SOGGA gives the (100) surface of BaMnRhP2 (space group I-4m2) (5.9 Å film) a density of states within about 0.2 eV of the Fermi energy of 0.691 states/eV per atom, a spin polarization near the Fermi level of -10.07 % and a maximum atom-resolved spin moment of 2.878 μ_B.
HSE06 hybrid DFT gives Y₃Ga₂SnGe (space group Cm) a density of states within about 0.4 eV of the Fermi energy of 0.444 states/eV per atom, a Voigt–Reuss–Hill shear modulus of 45.17 GPa, an E_VRH of 112.8 GPa, an energy of mixing ΔE_mix (reference states: Y₃Ga₂Ge₂ and Y₃Ga₂Sn₂, both in space group C2/m) of 6.038 meV atom⁻¹, a ν_VRH of 0.248 and a vL (polycrystal) of 4.720 km s⁻¹.
r2SCAN+rVV10 gives a neutral Cr interstitial in CrSnO2 (space group P63/mmc) (32-atom cell) a density of states within about 0.4 eV of the Fermi energy of 0.158 states/eV per atom, a spin polarization near the Fermi level of 16.38 %, a net spin magnetisation per cell of 27.3 μ_B and a maximum atom-resolved spin moment of 2.905 μ_B.
DFT (PBEsol) gives In substituting for Mg in CaMg2Rh (space group Pnma) (1 in 16) a length of lattice vector a of 7.781 Å, a unit cell dimension b of 7.848 Å, a lattice parameter c of 5.608 Å, an average bond length at the dopant site (12 nearest neighbors) of 3.115 Å and a volumetric strain based on volume per atom of 0.105 %.
r2SCAN meta-GGA gives substitutional Zn on the Al site (ZnAl) (8-fold site) in NbRh₂Al₃ (space group P4/mmm) (on 1 of 12 sublattice sites) a length of lattice vector a of 2.955 Å, a lattice parameter c of 9.859 Å, an average bond length at the dopant site (8 nearest neighbors) of 2.592 Å and a volumetric strain based on volume per atom of -0.027 %.
r2SCAN-L gives Cs₂VCl₄Br₂ (space group I4/mmm) a density of states within about 0.2 eV of the Fermi energy of 0.578 states/eV per atom, a spin polarization near the Fermi level of 100 % and a maximum atom-resolved spin moment of 1.069 μ_B.
SG4 gives a neutral Pt monovacancy (VPt) (11-fold site) in Pt₅AlSn (space group P4/mmm) (28 atoms per supercell, pure elements as reference) a defect formation energy of 1.50 eV.
r2SCAN meta-GGA gives substitutional C on the O site (C_O) (site 3 of 3) in CaV₂O₆ (calcium metavanadate) (space group C2/m) (on 1 of 18 sublattice sites) a substitution energy of 8.29 eV.
r2SCAN meta-GGA gives a neutral Mn monovacancy (VMn) (site 1 of 2) in Mn₃Si (trimanganese silicide) (space group Pmmn) (calculated in a cell of 32 atoms) (remark: doubtful: the cell may not be fully relaxed) a density of states within about 0.4 eV of the Fermi energy of 0.722 states/eV per atom, a spin polarization near the Fermi level of -12.10 %, a net spin magnetisation per cell of 69.49 μ_B and a maximum atom-resolved spin moment of 3.247 μ_B.
BLYP predicts that Ta₄Mo₂Zn₃Ga (space group Amm2) has a density of states within about 0.4 eV of the Fermi energy of 0.482 states/eV per atom.
When undoped MgGeO3 (Pbca) is measured, the optical gap is 5.68 eV (polycrystal, 295 K, diffuse reflectance). LAK gives substitutional Hf on the Mg site (HfMg) in magnesium metagermanate ilmenite (on 1 of 8 sublattice sites) a computed largest gap near EF of 2.996 eV and a computed HOMO-LUMO energy gap ΔEHL of 1.895 eV.
HSE06 hybrid DFT gives a (110)-oriented Ba₂AuP surface (space group Fm3̄m) (16.5 Å thick film) a computed direct band gap of 1.080 eV.
Experiment gives Sc2S3 (Fddd) a band gap of 2.8 eV. HISS predicts that Sc2S3 (space group P-1) has a computed largest gap near EF of 2.751 eV and a computed HOMO-LUMO energy gap ΔEHL of 2.751 eV.
WC gives substitutional Zn on the Ga site (ZnGa) (2-fold site) in FeGa₅ (space group I4/mcm) (on 1 of 20 sublattice sites) a density of states within about 0.4 eV of the Fermi energy of 0.603 states/eV per atom, a spin polarization near the Fermi level of -19.65 % and a maximum atom-resolved spin moment of 0.677 μ_B.
HSE06 hybrid DFT predicts that Ge substituting for Al (site 3 of 4) in ScAlN2 (space group Pm) (1 in 8) has a substitution energy of 3.99 eV.
PBEsol+DMFT predicts that a (101)-oriented Ta₄FeRh surface (space group P4/mcc) (3.9 Å thick film) has a largest paramagnetic-state d-shell local moment at long times of 0.188 μ_B, a max. d-shell μ_inst of 1.756 μ_B and a quasiparticle mass renormalization of 1.065.